Simulation summary

1. MgGa2Se4 (I-42m): PBEsol bulk modulus 39 GPa
2. Ba2AlNbO6 (Fm-3m, cubic): MACE-MPA-0+D3(BJ) (machine-learned potential) lowest optical phonon at the zone centre (negative if imaginary) 134.6 cm⁻¹
3. CdZnSSe (P-6m2, hexagonal): r2SCAN formation energy -0.60 eV/atom
4. In2BiSbO8 (Immm, orthorhombic): vdW-DF-C09 (remark: without LO-TO splitting) highest zone-center phonon 678 cm-1
5. AgBTe2 (I-42d, tetragonal): HSE06 calculated band gap 1.90 eV
6. Ti6InBi (Pm-3): PET-OMAD-S (machine-learned potential) volume 17.6 Å³/atom
7. HfTiCN (P-6m2, hexagonal): PBEsol elastic constant C33 534.2 GPa, elastic constant C44 63.84 GPa, Poisson's ratio (Hill average) 0.300, longitudinal speed of sound in a polycrystal 6.555 km/s, transverse speed of sound in a polycrystal 3.502 km/s, elastic Debye temperature 527.4 K [expt.: HfTiCN (alloy, Fm-3m): Poisson's ratio 0.21 (sound velocity)]
8. Fe3Si (Fm-3m), -0.8% uniaxial strain along [001]: PBEsol magnetic moment 1.18 μB/atom [expt.: unstrained Fe3Si (D0_3, Fm-3m): saturation moment per atom 1.15 μB (polycrystal, 300 K, MPMS magnetometry)]
9. Ta4ZnC2P (P-6m2, hexagonal): HSE06 elastic constant C33 333.7 GPa, elastic constant C44 161.4 GPa, Poisson's ratio (Hill average) 0.215, longitudinal speed of sound in a polycrystal 5.628 km/s, transverse speed of sound in a polycrystal 3.392 km/s, elastic Debye temperature 464.7 K
10. NiAs-type MgSe, under biaxial strain of +1% in the (0001) plane: MACE-MPA-0 (machine-learned potential) volume 21.4 Å³/atom
11. HfTaNbC3 (P3m1, trigonal), +2.4% biaxial strain parallel to (11-20), zero out-of-plane strain: rev-vdW-DF2 calculated band gap 0.00 eV
12. Sc3GaSi2 (Immm, orthorhombic): r2SCAN volume 18.6 Å³/atom
13. Zn6SeSTe4 (I222), -2.4% biaxial strain in the (010) plane: r2SCAN+rVV10 calculated smallest direct gap 0.900 eV
14. K4InBr5 (I4/m, tetragonal): SCAN (remark: doubtful: it includes the strain energy of another functional's geometry) formation energy -1.82 eV/atom
15. IrPdO4 (Cmmm, orthorhombic), under biaxial strain of +1.5% in the (001) plane: r2SCAN longest distance from Pd to its first shell of neighbours 2.044 Å, strain normal to the (001) plane -1.093 %
16. Ba3GaO (Pm-3m): HSE06 density of states within about 0.2 eV of the Fermi level 0.893 states/eV per atom, shear modulus (Hill average) 15.27 GPa, Young's modulus (Hill average) 39.86 GPa, elastic constant C11 50.91 GPa, elastic constant C12 25.66 GPa, elastic constant C44 17.34 GPa
17. SnSe3 (P4/mmm, tetragonal): vdW-DF3-opt1 volume 24.3 Å³/atom
18. W5Ti3 (Pm, monoclinic): EAM (force field) lowest optical phonon at the zone centre (negative if imaginary) 105.4 cm⁻¹
19. CdPbF6 (R-3, rhombohedral): r2SCAN volume 15.6 Å³/atom
20. Ge3PbC4 (P-6m2, hexagonal): GFN1-xTB (tight binding) (remark: doubtful: it relaxed to a cell whose proportions differ from the given one's by over 8%; without LO-TO splitting) highest zone-center phonon 1099 cm-1
21. RbKHgTe (F-43m, cubic): r2SCAN volume 38.0 Å³/atom
22. KNa2CdH5 (Immm): r2SCAN density 2.550 g/cm³, mean distance to the nearest neighbour 2.196 Å, lattice constant a 3.893 Å, lattice constant b 5.961 Å, lattice constant c 11.37 Å, mean distance from the Cd site to its 6 nearest neighbours 2.030 Å
23. NbCo3Si4 (R3): PET-OMat-S (machine-learned potential) shear modulus (Hill average) 59.76 GPa, Young's modulus (Hill average) 159.8 GPa, elastic constant C11 244.0 GPa, elastic constant C12 117.9 GPa, elastic constant C13 122.4 GPa, elastic constant C33 262.9 GPa
24. Zn3CdS4 (Amm2, orthorhombic): r2SCAN lowest optical phonon at the zone centre (negative if imaginary) 24.98 cm⁻¹